Computed values

As-site Sb (site 3 of 3) in monoclinic ScAs₃S₆ [No. 11] (1/12 substitution) was studied in MACE-MPA-0 (machine-learned potential) (remark: doubtful: it includes the strain energy of another functional's geometry), where its ΔE_sub equals -0.2 eV.
Within r2SCAN+SOC, trigonal Zr₆AuSn₂ [No. 157] is found to have a N(E) within ~0.4 eV of E_F of 0.892 states/eV per atom.
orthorhombic Sr₂Cu₃O₅ [No. 65] was studied in DFT (r2SCAN), where its lattice parameter along the a axis equals 3.907 angstrom, its unit cell dimension b equals 19.37 angstrom and its lattice parameter c equals 3.474 angstrom. When it is measured, a = 3.929 Å (290 K, powder X-ray diffraction, on the paper's own axes).
Cr-site Si in L12 CrPt₃ (1/8 substitution) was studied in DFT (r2SCAN), where its lattice parameter along the a axis equals 3.894 angstrom, its mean dopant–neighbour distance over the 12 closest atoms equals 2.736 angstrom and its volume change per atom equals -0.007 %.
Within DFT (PBEsol), a neutral La-on-Al antisite (4-fold site) in La2AuZn4Al3 [P-4m2] (30-atom cell) is found to have a N(E) within ~0.4 eV of E_F of 0.436 states/eV per atom.
Ba-site Ca (site 2 of 2) in monoclinic Ba₂BiNbO₆ [No. 15] (1/8 substitution) was studied in DFT (PBEsol), where its lattice parameter along the a axis equals 8.419 angstrom, its unit cell dimension b equals 8.586 angstrom, its lattice parameter c equals 8.489 angstrom, its mean dopant–neighbour distance over the 8 closest atoms equals 2.742 angstrom and its volume change per atom equals -0.869 %.
Within DFT (r2SCAN), a tetragonal K₂UO₄(001) slab [No. 139] (19.8 Å thick layer) is found to have an electron affinity of 2.0 eV.
Within DFT (r2SCAN), tetragonal GeNb₂SiSb₂ [No. 115] is found to have a lattice parameter along the a axis of 3.691 angstrom and a lattice parameter c of 8.229 angstrom.
Within DFT (r2SCAN), the (10-11) surface of MgFe6Ge6 [P6/mmm] (11.3 Å film) is found to have a total magnetic moment per atom of 1.1 μ_B/atom.
Within DFT (LDA), a tetragonal PdZn₃(100) slab [No. 139] (7.4 Å thick layer) is found to have a N(E) within ~0.2 eV of E_F of 0.292 states/eV per atom.
Within DFT (r2SCAN), monoclinic YCu₆Ga₆ [No. 12] is found to have a lattice parameter along the a axis of 9.848 angstrom, a unit cell dimension b of 8.637 angstrom and a lattice parameter c of 5.100 angstrom.
Within r2SCAN-L, hcp Ti is found to have a calculated bandgap of 0.0 eV. In the lab, it shows a band gap of 0 eV (a metal, no gap).
tetragonal CsKTl₂Se₄ [No. 97] was studied in DFT (LDA), where its bulk modulus B equals 25 GPa.
Within DFT (r2SCAN), hexagonal UAu₂ [No. 191] (remark: not the ground state) is found to have a N(E) within ~0.4 eV of E_F of 1.081 states/eV per atom, a spin polarization P close to the Fermi level of 42.09 % and a maximum local spin moment of 2.466 μB. In the lab, UAu2 (P6/mmm) shows an ordered moment of 1 μB (for U, 2 K, magnetometry and neutron diffraction).
a monoclinic Co₂V₂O₇(010) slab [No. 12] (12.7 Å thick layer) was studied in r2SCAN+rVV10, where its electron affinity equals 4.9 eV.
A neutral Se vacancy (site 1 of 2) in rhombohedral InBiSe₂ [No. 160] (supercell size: 28 atoms, reference: pure elements) was studied in LAK (remark: doubtful: it includes the strain energy of another functional's geometry), where its ΔE_f equals 1.6 eV.